Computed values

| Compound | Symmetry | Case | Method | Volume [Å³ per atom] | lab value |
|---|---|---|---|---|---|
| Na2Te | Fm-3m | - | PBE+D3(BJ) | 31 | volume = 32.60 Å³/atom (diffraction) |
| bcc Bi | - | - | DFT-PBE | 32 | Bi (R-3m): volume = 35.07 Å³/atom (78 K, diffraction) |
| rock-salt SrTe | Fm-3m | -1.2% biaxial strain in the (110) plane | DFT-PBEsol | 35 | - |
| α-BeSO4 | - | - | PET-OMat-S+D3(BJ) (machine-learned potential) | 12 | volume = 11.59 Å³/atom (diffraction) |
| CaMg2As2 | No. 164 | (0001) plane strained biaxially by +1.5% | PET-MAD-S 1.6 (machine-learned potential) | 24 | unstrained CaMg2As2 (P-3m1): volume = 23.26 Å³/atom (diffraction) |
| fluorite-type SrCl2 | Fm-3m | -4.5% uniaxial strain along [111] | DFT-r2SCAN | 28 | unstrained SrCl2 (Fm-3m): volume = 28.23 Å³/atom (diffraction) |
| RhO2 | P42/mnm | -1.5% biaxial strain in the (110) plane | DFT-PBE | 10 | - |
| ceria (CeO2) | Fm-3m | at 2.5 GPa | DFT-PBEsol | 13 | CeO2 (Fm-3m) at ambient pressure: volume = 13.18 Å³/atom (298 K, diffraction) |
| hcp Hf | - | (0001) plane strained biaxially by -2% | AM05 | 21 | unstrained Hf (P63/mmc): volume = 22.35 Å³/atom (diffraction) |
| nitratine (NaNO3) | - | - | DFT-r2SCAN | 12 | volume = 12.50 Å³/atom (diffraction) |
| rock-salt CsCl | Fm-3m | - | DFT-PBEsol | 41 | volume = 43.24 Å³/atom (diffraction) |
| OsO2 | No. 136 | (001) plane strained biaxially by +3% | PET-OMAD-S (machine-learned potential) | 11 | unstrained OsO2 (P42/mnm): volume = 10.75 Å³/atom (diffraction) |
| RuCu2Al3 | No. 123 | - | DFT-PBEsol | 13 | - |
| Ti2CS MAX phase | - | - | DFT-r2SCAN | 12 | volume = 12.49 Å³/atom (diffraction) |
| BaCd2P2 | P-3m1 | - | DFT (LDA) | 24 | - |
| GaBP2 | No. 156 | (0001) plane strained biaxially by +2.4% | DFT-PBEsol | 16 | - |
| marcasite-type FeSe2 | No. 58 | - | DFT-PBE | 17 | volume = 16.58 Å³/atom (diffraction) |
| Cu | Fm-3m | - | GFN1-xTB (tight binding) | 14 | volume = 11.58 Å³/atom (diffraction) |
| BaMg2Si2 | No. 139 | - | PET-OMAD-S (machine-learned potential) | 23 | volume = 23.98 Å³/atom (diffraction) |
| rock-salt CaSe | No. 225 | uniaxial [001] strain of +3% | MACE-MPA-0+D3(BJ) (machine-learned potential) | 26 | - |
| TiTaAg2 | P-6m2 | - | PET-OMAD-S (machine-learned potential) | 17 | - |
| B2 WMo | No. 221 | - | DFT-PBE | 16 | - |
| B2 RuAl | No. 221 | - | DFT (LDA) | 13 | volume = 13.39 Å³/atom (diffraction) |
| CdZn3O4 | No. 8 | - | DFT (LDA) | 12 | - |
| AlB2-type ZrB2 | No. 191 | uniaxial [11-20] strain of -0.8% | PET-MAD-S 1.6 (machine-learned potential) | 10 | unstrained ZrB2 (P6/mmm): volume = 10.18 Å³/atom (diffraction) |
| InAl3As4 | P-43m | - | GFN1-xTB (tight binding) | 23 | - |
| Pd | - | - | DFT-PBEsol | 15 | volume = 14.75 Å³/atom (diffraction) |
| GeSi5 | I-4m2 | - | SCAN | 20 | - |
| ZrO2 | No. 137 | at p = 2.5 GPa | PET-MAD-S 1.6 (machine-learned potential) | 11 | ZrO2 (P42/nmc) at ambient pressure: volume = 11.16 Å³/atom (diffraction) |
| Na4HCl3 | No. 221 | - | DFT-PBEsol | 21 | - |
| double perovskite Ba2ZnWO6 | - | at p = 4 GPa | DFT-PBEsol | 13 | Ba2ZnWO6 (Fm-3m) at ambient pressure: volume = 13.37 Å³/atom (diffraction) |
| ZnO | - | at p = 12 GPa | DFT (LDA) | 11 | ZnO (P63mc) at ambient pressure: volume = 11.90 Å³/atom (293 K, diffraction) |